formula	space group	case	functional	remark	result	lab value
ordered NaAl0.25Ga0.75O2	P1, #1	-	TASK	-	calculated band-gap energy 5.4 eV	-
ZrTiMoO6	Cm	-	DFT (PBEsol)	-	V/N 10 Å³/atom	-
NiPt2Zn	Pmmm, #47	NM calculation	DFT-LDA	-	DOS near E_F (about ±0.4 eV) 1.339 states/eV per atom	-
YAgO3	R-3c	-	MACE-MPA-0 (machine-learned potential)	-	frequency of the lowest Γ-point optical mode (negative values denote imaginary frequencies) -156.4 cm⁻¹	-
FeLa3O6	Cmc21, #36	NM calculation	DFT (PBEsol)	-	a-axis length 9.269 angstrom; lattice parameter b 11.62 angstrom; unit-cell parameter c 5.657 angstrom; volumetric mass density 6.201 g cm⁻³; mean nearest-neighbour distance 2.081 angstrom	-
FK3Te	Pm-3m, #221	-	PET-OMat-S (machine-learned potential)	-	G_H 13.16 GPa; Young's modulus E in the Hill approximation 32.24 GPa; c11 39.89 GPa; c12 9.40 GPa; c44 11.92 GPa; ν_VRH 0.225	-
O6ScSr2Ta	P4/mmm, #123	-	PBEsol0	-	calculated minimum vertical band gap 3.496 eV	-
ordered Hg0.2Cd0.8S	I-4, #82	-	HSE06 hybrid DFT	-	calculated minimum vertical band gap 1.745 eV; orientationally averaged effective hole mass (harmonic average) 0.337 mₑ	-
C8CrNbSi2Ti4	Pm, #6	-	HSEsol	-	calculated band-gap energy 0.0 eV	-
Hf3N4Zr2	C2/m, #12	biaxially strained by -2.4% in the (001) plane	DFT (PBEsol)	-	calculated band-gap energy 0.0 eV	-
GdCN2F	Cmcm	on the lattice of LaCN2F	MS1	-	magnetic moment per atom 1.4 μB/atom	-
AlSr2Zn7	P-4m2, #115	-	SevenNet-0 (machine-learned potential)	-	E_f -0.3 eV atom⁻¹	-
LaFCl2	P63/mmc	+1.6% biaxial strain in the (0001) plane	rev-vdW-DF2	-	energy relative to the unstrained structure 5.654 meV/atom; average of the two in-plane principal stresses (tension taken as positive) 2.315 GPa	-
CrF6Fr	R-3m, #166	AFM, alternating (0001) planes	HSE06 hybrid DFT	-	magnetic moment per atom 0.0 μB/atom	-
CsSe2Ti	C2/c, #15	biaxially strained by -2% in the (100) plane	DFT (PBEsol)	-	largest atomic spin magnetic moment 0.814 μB; energy relative to the unstrained structure 3.431 meV/atom; average of the two in-plane principal stresses (tension taken as positive) -0.758 GPa	-
Al4GaNP4	Imm2, #44	uniaxially strained by +2% along [001]	GFN1-xTB (tight binding)	-	energy relative to the unstrained structure 1.649 meV/atom; longitudinal stress in uniaxial tension (+) or compression (−) 1.364 GPa	-
B6NbZr2	R-3m, #166	at the lattice parameters of NbW2B6	DFT (PBEsol)	-	DOS near E_F (about ±0.2 eV) 0.199 states/eV per atom	-
Au2MgY	Amm2, #38	-	WC	doubtful: it relaxed to a cell whose proportions differ from the given one's by over 8%	V/N 21 Å³/atom	-
CaMg5Se6	C2/m, #12	-	HSEsol	-	calculated band-gap energy 3.0 eV	-
CoGe2Zr	P4/nmm, #129	-	MACE-MPA-0 (machine-learned potential)	-	G_H 78.17 GPa; Young's modulus E in the Hill approximation 195.8 GPa; c11 219.6 GPa; c12 86.62 GPa; c13 100.6 GPa; c33 176.1 GPa	-
ordered MnClBr0.5I0.5	Cm, #8	120° spin spiral	DFT (PBEsol)	-	magnetic moment per atom 0.0 μB/atom	-
ZrHfS3Se	Cm	-	r²SCAN+D3(BJ)	-	orientationally averaged effective hole mass (harmonic average) 0.335 mₑ	-
ordered SrAl1.5Ga0.5Se4	Pm, #6	-	DFT (PBEsol)	doubtful	average electron effective mass 0.52 mₑ	-
sellaite (F2Mg)	-	biaxially strained by +1% in the (110) plane	r2SCAN meta-GGA	-	strain perpendicular to the (110) plane -0.371 %	-
Co2PdPtSn2	P3m1, #156	at the lattice parameters of PdCo2PtGe2	HSE06 hybrid DFT	-	calculated band-gap energy 0.0 eV	-
Cs2NaMnH6	P-3m1	-	AM05	-	magnetic moment per atom 0.2 μB/atom	-
AsH3	Ama2	-	rev-vdW-DF2	doubtful	V/N 16 Å³/atom	-
ordered W1.5Mo1.5Ni	P4mm, #99	-	DFT-LDA	doubtful: it includes the strain energy of another functional's geometry	E_f 0.1 eV atom⁻¹	-
Ge2Pd2Y	I4/mmm, #139	-	r2SCAN meta-GGA	-	a-axis length 4.244 angstrom; unit-cell parameter c 10.12 angstrom; volumetric mass density 8.147 g cm⁻³; mean nearest-neighbour distance 2.616 angstrom	-
Mg3ZnPb2S4Se2	P1	-	r2SCAN meta-GGA	-	orientationally averaged effective hole mass (harmonic average) 1.421 mₑ	-
alpha-cristobalite O2Si	P41212, #92	-	evGW0@r²SCAN	-	calculated minimum vertical band gap 9.289 eV	O2Si (P42/mnm): optical gap = 8.75 eV (single crystal, 290 K, optical absorption threshold)
N2O8SnSr	C2/m, #12	-	SevenNet-l3i5 (machine-learned potential)	-	V/N 13 Å³/atom	-